- Zr2Co intermetallic (I4/mcm): r2SCAN meta-GGA highest magnetic moment on any atom 0.87 μ_B, saturation magnetization 0.00 T, absolute DOS spin polarization at E_F 0.00 %, energy change from FM to the most stable non-FM ordering -19.7 meV per magnetic atom
- Mn3Fe3Co2Ni4 intermetallic (Pmm2): r2SCAN meta-GGA highest magnetic moment on any atom 3.74 μ_B, saturation magnetization 2.26 T, absolute DOS spin polarization at E_F 63 %, energy change from FM to the most stable non-FM ordering 13 meV per magnetic atom
- lutetium zirconium oxide (Lu3Zr4O12) (R3): r2SCAN meta-GGA (remark: the magnetic order is undecided) highest magnetic moment on any atom 0.11 μ_B, saturation magnetization 0.05 T, absolute DOS spin polarization at E_F 90 %
- Hf7Ti2CdSn2 intermetallic (P4/mmm): r2SCAN meta-GGA highest magnetic moment on any atom 0.72 μ_B, saturation magnetization 0.00 T, absolute DOS spin polarization at E_F 0.00 %, energy change from FM to the most stable non-FM ordering -24.9 meV per magnetic atom
- hafnium titanium iron antimonide (HfTiFe2Sb2) (P-4m2): r2SCAN meta-GGA (remark: the magnetic order is undecided) highest magnetic moment on any atom 1.87 μ_B, saturation magnetization 0.00 T, absolute DOS spin polarization at E_F 0.00 %
- Pd4Al9O16 (P-3m1): r2SCAN meta-GGA highest magnetic moment on any atom 0.08 μ_B, saturation magnetization 0.02 T, absolute DOS spin polarization at E_F 74 %
- scandium copper oxide (Sc4Cu2O) (I4/mmm): r2SCAN meta-GGA (remark: the magnetic order is undecided) highest magnetic moment on any atom 0.08 μ_B, saturation magnetization 0.08 T, absolute DOS spin polarization at E_F 30 %, energy change from FM to the most stable non-FM ordering 1 meV per magnetic atom
- Fe6Be2N (Fm-3m): r2SCAN meta-GGA highest magnetic moment on any atom 2.41 μ_B, saturation magnetization 0.00 T, absolute DOS spin polarization at E_F 0.00 %, energy change from FM to the most stable non-FM ordering -16 meV per magnetic atom
- iron cobalt boride (Fe9Co6B2) (I41/amd): r2SCAN meta-GGA highest magnetic moment on any atom 3.10 μ_B, saturation magnetization 2.30 T, absolute DOS spin polarization at E_F 13 %, energy change from FM to the most stable non-FM ordering 6 meV per magnetic atom
- thorium titanium copper oxide (Th2Ti2Cu2O) (I4/mmm): r2SCAN meta-GGA (remark: the magnetic order is undecided) highest magnetic moment on any atom 0.04 μ_B, saturation magnetization 0.03 T, absolute DOS spin polarization at E_F 11 %
- titanium beryllium germanide (Ti6BeGe2) (P-62m): r2SCAN meta-GGA highest magnetic moment on any atom 0.55 μ_B, saturation magnetization 0.00 T, absolute DOS spin polarization at E_F 0.00 %, energy change from FM to the most stable non-FM ordering -16 meV per magnetic atom
- scandium manganese oxide (Sc3MnO) (Pm-3m): r2SCAN meta-GGA highest magnetic moment on any atom 4.35 μ_B, saturation magnetization 0.51 T, absolute DOS spin polarization at E_F 66 %, energy change from FM to the most stable non-FM ordering 123 meV per magnetic atom
- TaNiAl intermetallic (Cmcm): r2SCAN meta-GGA (remark: the magnetic order is undecided) highest magnetic moment on any atom 0.29 μ_B, saturation magnetization 0.00 T, absolute DOS spin polarization at E_F 0.00 %, energy change from FM to the most stable non-FM ordering -3 meV per magnetic atom
- zirconium cobalt silicide (ZrCoSi) (Pnma): r2SCAN meta-GGA (remark: the magnetic order is undecided) highest magnetic moment on any atom 0.84 μ_B, saturation magnetization 0.21 T, absolute DOS spin polarization at E_F 15 %, energy change from FM to the most stable non-FM ordering 1 meV per magnetic atom
- Ba4As2Br (I-42d): r2SCAN+rVV10 highest magnetic moment on any atom 0.06 μ_B, saturation magnetization 0.04 T, absolute DOS spin polarization at E_F 75 %
- Ta2Ni3Ge (P63/mmc): r2SCAN meta-GGA highest magnetic moment on any atom 0.59 μ_B, saturation magnetization 0.44 T, absolute DOS spin polarization at E_F 3 %, energy change from FM to the most stable non-FM ordering 20 meV per magnetic atom
- Ti2PtBe intermetallic (Pmmn): r2SCAN meta-GGA (remark: the magnetic order is undecided) highest magnetic moment on any atom 0.63 μ_B, saturation magnetization 0.00 T, absolute DOS spin polarization at E_F 0.00 %, energy change from FM to the most stable non-FM ordering -3.4 meV per magnetic atom
- vanadium cobalt boride (V3CoB4) (Pmm2): r2SCAN meta-GGA highest magnetic moment on any atom 1.04 μ_B, saturation magnetization 0.00 T, absolute DOS spin polarization at E_F 0.00 %, energy change from FM to the most stable non-FM ordering -15 meV per magnetic atom
- Sc2Bi intermetallic (P4/nmm): r2SCAN+rVV10 (remark: the magnetic order is undecided) highest magnetic moment on any atom 0.36 μ_B, saturation magnetization 0.07 T, absolute DOS spin polarization at E_F 12 %, energy change from FM to the most stable non-FM ordering 3 meV per magnetic atom
- SrLa5Al5MoO18 (P4mm): r2SCAN meta-GGA highest magnetic moment on any atom 0.76 μ_B, saturation magnetization 0.00 T, absolute DOS spin polarization at E_F 0.00 %, energy change from FM to the most stable non-FM ordering -115 meV per magnetic atom
- MnFeN2 (P-3m1): r2SCAN meta-GGA highest magnetic moment on any atom 3.24 μ_B, saturation magnetization 0.33 T, absolute DOS spin polarization at E_F 65 %, energy change from FM to the most stable non-FM ordering -112 meV per magnetic atom
- MnFe5Rh2 intermetallic (Pn-3m): r2SCAN meta-GGA highest magnetic moment on any atom 3.64 μ_B, saturation magnetization 2.26 T, absolute DOS spin polarization at E_F 62 %, energy change from FM to the most stable non-FM ordering 18 meV per magnetic atom
- lanthanum copper oxide (LaCuO3) (R-3c): r2SCAN+U highest magnetic moment on any atom 0.79 μ_B, saturation magnetization 0.00 T, energy change from FM to the most stable non-FM ordering -184 meV per magnetic atom
- CoRu7 intermetallic (P-6m2): r2SCAN meta-GGA highest magnetic moment on any atom 1.44 μ_B, saturation magnetization 0.00 T, absolute DOS spin polarization at E_F 0.00 %, energy change from FM to the most stable non-FM ordering -39 meV per magnetic atom
- manganese iron boride (Mn3Fe2B2) (I41/amd): r2SCAN meta-GGA highest magnetic moment on any atom 2.91 μ_B, saturation magnetization 0.00 T, absolute DOS spin polarization at E_F 0.00 %, energy change from FM to the most stable non-FM ordering -53.8 meV per magnetic atom
- gupeiite (Fe3Si): r2SCAN meta-GGA highest magnetic moment on any atom 2.65 μ_B, saturation magnetization 1.72 T, absolute DOS spin polarization at E_F 40 %, energy change from FM to the most stable non-FM ordering 80 meV per magnetic atom; vs experimental value: ordered moment = 1.35 μB (DO3 ordered, for Fe, polarized neutron diffraction), saturation magnetisation = 1.24 T
- Na2TiMn2As2O2 (I4/mmm): r2SCAN meta-GGA highest magnetic moment on any atom 3.72 μ_B, saturation magnetization 0.00 T, energy change from FM to the most stable non-FM ordering -534.2 meV per magnetic atom
- VCo3 (Pm-3m): r2SCAN meta-GGA highest magnetic moment on any atom 1.13 μ_B, saturation magnetization 0.50 T, absolute DOS spin polarization at E_F 93 %
- manganese iron boride (Mn4Fe3B4) (P-4m2): r2SCAN meta-GGA highest magnetic moment on any atom 2.72 μ_B, saturation magnetization 1.83 T, absolute DOS spin polarization at E_F 17 %, energy change from FM to the most stable non-FM ordering 13 meV per magnetic atom
- W4Mn3Fe5 (P-6m2): r2SCAN meta-GGA highest magnetic moment on any atom 2.56 μ_B, saturation magnetization 0.66 T, absolute DOS spin polarization at E_F 6 %, energy change from FM to the most stable non-FM ordering -68 meV per magnetic atom
- manganese iron boride (Mn2FeB2) (I-4m2): r2SCAN meta-GGA highest magnetic moment on any atom 2.63 μ_B, saturation magnetization 1.75 T, absolute DOS spin polarization at E_F 7 %, energy change from FM to the most stable non-FM ordering 16 meV per magnetic atom
- gadolinium zirconium oxide (Gd3ZrO) (Pm-3m): r2SCAN meta-GGA highest magnetic moment on any atom 7.06 μ_B, saturation magnetization 0.00 T, absolute DOS spin polarization at E_F 0.00 %, energy change from FM to the most stable non-FM ordering -29 meV per magnetic atom